Simulation summary

YBiTe3 (yttrium bismuth telluride) (R3m); HSE06 hybrid DFT; calculated band gap 1.4 eV
CsMnO4 (cesium manganese oxide) (I4_1/amd); r2SCAN meta-GGA; calculated band gap 2.4 eV
TlInF4 (thallium indium fluoride) (P4/mmm); HSE06 hybrid DFT; calculated band gap 5.4 eV
TlPb2Te4 (R-3m), no spin; r²SCAN+rVV10; calculated band gap 0.0 eV
EuRuIrAs2 (europium ruthenium iridium arsenide) (I-4m2); r2SCAN meta-GGA; calculated band gap 0.0 eV
ordered NaZnAs0.5P0.5 (P4mm); r²SCANh; calculated band gap 1.6 eV
Li2Mn2OS2 (I4/mmm); r2SCAN meta-GGA; calculated band gap 1.3 eV
K2MoO4 (potassium molybdenum oxide) (Fd-3m); HSE06 hybrid DFT; calculated band gap 6.1 eV
TlGaSe2 (thallium gallium selenide) (I4/mcm); r2SCAN meta-GGA; calculated band gap 0.8 eV; vs experiment: TlGaSe2 (C2/c): band gap 1.93 eV (indirect)
Li3VO4 (P-43m), start: r²SCAN; GW (G0W0@r²SCAN); calculated band gap 8.2 eV; vs experiment: Li3VO4 (Pmn21): optical gap 3.87 eV (single crystal, UV-visible transmission edge)
BrHOSn (C2/m); HSE06 hybrid DFT; calculated band gap 2.8 eV
Na2Ni3Se4 (sodium nickel selenide) (Immm); HSE06 hybrid DFT; calculated band gap 1.0 eV